1. bcc elemental tantalum (111), 8.5 Å thick film: PBEsol work function Φ 3.86 eV; vs experiment: work function 4 eV (single crystal, (111) face, linear temperature fit extrapolated to 0 K, thermionic emission)
2. trigonal ordered In0.75Al0.25P (11-20) in No. 156, 6.1 Å thick film: PBEsol+D3 calculated E_g^dir 1.212 eV; vs experiment: In0.75Al0.25P (alloy, P63mc): band gap 2.05 eV (nanostructure, 300 K, cathodoluminescence)
3. TaNbC2 in R-3m, (11-20) surface, 6.3 Å film: PBE electronic density of states near the Fermi level (within about 0.2 eV) 0.434 states/eV per atom
4. FeCo3PtNi3 in P-4m2, Al substituting for Co (next to 4 Co, 4 Ni and 4 Pt), 1 in 12: LDA electronic density of states near the Fermi level (within about 0.4 eV) 1.152 states/eV per atom, spin polarization near E_F -47.46 %, net magnetic moment of the simulation cell (spin only) 35.93 μB, largest atomic spin magnetic moment 2.566 μB
5. orthorhombic ordered W0.5Mo0.5Se2 in No. 51, two-dimensional crystal, thickness 1 layer: LDA average electron effective mass 0.44 m_0
6. SrPbF4 in R-3m, (11-20) surface, 6.2 Å film: HSE06@PBE calculated E_g^dir 5.829 eV
7. marcasite-type RuSb2 in Pnnm, neutral Ru vacancy, 24-atom cell: PBE calculated highest occupied to lowest unoccupied eigenvalue gap 0.000 eV
8. orthorhombic Ti3NbSi4 in No. 47, Vac_Nb^{×} center, 32-site supercell, all Δμ = 0 relative to the elemental phases: PBEsol (remark: doubtful: it includes the strain energy of another functional's geometry) energy of formation 1.96 eV
9. hexagonal ZrSSe in No. 186, Sb_S center, on 1 of 8 sublattice sites: LDA (remark: doubtful) electronic density of states near the Fermi level (within about 0.4 eV) 0.457 states/eV per atom
10. ZrS3 in P21/m, V substituting for Zr, under +2% of biaxial strain in the (001) plane, 12.5% V: rVV10 lattice parameter along the a axis 5.290 Å, b 3.746 Å, lattice constant c 8.884 Å, doped-site bond distance d_avg, averaged over the 8 nearest neighbours 2.569 Å, change in average atomic volume -0.595 %
11. Ti6CN5 in P-1, F substituting for N (site 1 of 3), 1 in 10: PBEsol electronic density of states near the Fermi level (within about 0.4 eV) 0.408 states/eV per atom
12. CsBrF6 in R-3, (11-20) surface, 4.0 Å film: r²SCAN+D3(BJ) (remark: doubtful: it includes the strain energy of another functional's geometry) E_surf 0.14 J m⁻²
13. monoclinic NiCo3Hf6Si6 in No. 8: LDA (remark: doubtful: it includes the strain energy of another functional's geometry) enthalpy of mixing ΔH_mix from the Cmcm end members Hf3Co2Si3 and Hf3Ni2Si3 1.257 meV atom⁻¹
14. PdPtSTe in R3m, sheet, 1 layer: rev-vdW-DF2 formation energy per atom -0.12 eV atom⁻¹
15. tetragonal Sc2YN3 (110) in No. 139, 6.9 Å thick film: RPBE (remark: doubtful: it includes the strain energy of another functional's geometry) E_surf 0.86 J m⁻²
16. LiH2OBr in Cmcm, neutral O interstitial, 40-atom cell, from the pure elements: MACE-MPA-0+D3(BJ) (machine-learned potential) energy of formation 0.32 eV
17. 12R-lead diiodide, two-dimensional crystal, 2 ML: PBE+D3(BJ) cleaving energy 0.21 J m⁻²
18. orthorhombic TiSi (titanium monosilicide) in No. 65, (100)-oriented surface, 7.2 Å thick film: PBEsol E_surf 1.76 J m⁻²
19. NiIr3 in Pm-3m: PBEsol (remark: doubtful: it includes the strain energy of another functional's geometry) mixing energy relative to Ir and Ni in the Fm-3m structure 107.6 meV atom⁻¹
20. trigonal Ta2N (tantalum heminitride) in No. 162: PBEsol V/N 13.1 Å³/atom
21. rock-salt AlAs in Fm-3m, (001) surface, 13.1 Å film: PBEsol mean NN distance 2.582 Å, geometric slab thickness excluding atomic radii 10.76 Å, min. internuclear distance 2.541 Å
22. triclinic Sn2SiGeO8 in No. 1: PBE formation energy per atom -1.74 eV atom⁻¹
23. tetragonal PbHfSr2O6 in No. 123: PBEsol V/N 14.4 Å³/atom
24. orthorhombic ordered WS1.5Se0.5 in No. 25: r²SCAN+D3(BJ) lattice parameter along the a axis 3.201 Å, b 12.60 Å, lattice constant c 5.540 Å